- orthorhombic Lu$_{3}$Cu$_{4}$Ge$_{4}$ in Immm: DFT (r2SCAN) volume 16.7 Å³/atom
- orthorhombic NaBa in Cmcm: DFT (PBE) volume 52.4 Å³/atom
- orthorhombic K$_{2}$AlF$_{5}$·H$_{2}$O in Cmcm: DFT (r2SCAN) volume 12.3 Å³/atom; vs observed: volume = 12.71 Å³/atom (diffraction)
- orthorhombic CuGeO$_{3}$ in Pmma: DFT (r2SCAN) volume 12.2 Å³/atom; vs observed: volume = 11.98 Å³/atom (diffraction)
- MnFeCoAs in F-43m: DFT (PBE) volume 11.8 Å³/atom
- BaVS3 in Cc: DFT (r2SCAN) volume 23.7 Å³/atom; vs observed: BaVS3 (P63/mmc): volume = 21.97 Å³/atom (diffraction)
- monoclinic Na$_{2}$Pb$_{2}$Se$_{3}$ in C2/c: r²SCAN+rVV10 volume 29.7 Å³/atom
- monoclinic NaH$_{4}$BO$_{4}$ in P2$_{1}$: r²SCAN+rVV10 volume 8.2 Å³/atom; vs observed: NaH4BO4 (P21/c): volume = 8.88 Å³/atom (diffraction)
- MnF3 in C2221: r²SCAN+U volume 11.7 Å³/atom; vs observed: MnF3 (C2/c): volume = 12.55 Å³/atom (diffraction)
- monoclinic GeTeSe in Cc: r²SCAN+rVV10 volume 30.7 Å³/atom
- triclinic (ClO$_{2}$F)$_{2}$(Cl$_{2}$)(ClF$_{3}$)$_{2}$ in P-1: r²SCAN+rVV10 volume 17.5 Å³/atom
- trigonal Ir$_{4}$PtB$_{2}$ in P-3m1: DFT (r2SCAN) volume 12.3 Å³/atom
- tetragonal Rb$_{2}$Ba$_{9}$O$_{9}$ in I4/mmm: DFT (r2SCAN) volume 26.1 Å³/atom
- Mn2CrCl6 in C2/m: r²SCAN+U volume 24.1 Å³/atom
- tetragonal BaGd$_{2}$PtO$_{5}$ in P4/mbm: DFT (r2SCAN) volume 14.4 Å³/atom; vs observed: volume = 14.40 Å³/atom (diffraction)
- monoclinic KCr$_{3}$As$_{3}$ in P2$_{1}$/m, spin-restricted: r²SCAN+rVV10 volume 20.5 Å³/atom
- trigonal EuGeSi in P-3m1: DFT (r2SCAN) volume 22.3 Å³/atom
- tetragonal Sr$_{2}$GdInTe$_{4}$ in I4/mmm: DFT (r2SCAN) volume 35.9 Å³/atom
- hexagonal BaSr$_{2}$S$_{3}$ in P6$_{3}$/mmc: r²SCAN+rVV10 volume 28.8 Å³/atom
- PbFCl-type EuBrF in P4/nmm: DFT (r2SCAN) volume 21.5 Å³/atom
- orthorhombic CsCuBr$_{2}$ in Cmcm: r²SCAN+rVV10 volume 30.0 Å³/atom
- orthorhombic Sr$_{2}$NiCrO$_{5}$ in Ima2: r²SCAN+U volume 13.0 Å³/atom
- tetragonal GdPd$_{2}$Ge$_{2}$ in I4/mmm: DFT (PBE) volume 18.9 Å³/atom
- tetragonal Cs$_{5}$AuSn$_{4}$ in I-4: DFT (PBE) volume 51.1 Å³/atom
- ε-Ti$_{2}$N: DFT (r2SCAN) volume 12.3 Å³/atom; vs observed: volume = 12.37 Å³/atom (diffraction)
- Cs2Rb7Br9 in Amm2: DFT (r2SCAN) volume 47.7 Å³/atom
- triclinic LiFeVO$_{4}$F in P-1: r²SCAN+U volume 12.0 Å³/atom
- hexagonal LiTlSO$_{4}$ in P6$_{3}$: hybrid DFT (HSE06) volume 15.4 Å³/atom
- K2PdBrF3 in Pmc21: r²SCAN+rVV10 volume 19.5 Å³/atom
- tetragonal BiCuOS in P4/nmm: DFT (PBE) volume 16.4 Å³/atom
- orthorhombic Li$_{2}$SrTa$_{2}$O$_{7}$ in Cmcm: DFT (r2SCAN) volume 11.8 Å³/atom; vs observed: Li2SrTa2O7 (I4/mmm): volume = 11.83 Å³/atom (diffraction)
- Ca3N2 in F-43m: DFT (r2SCAN) volume 18.9 Å³/atom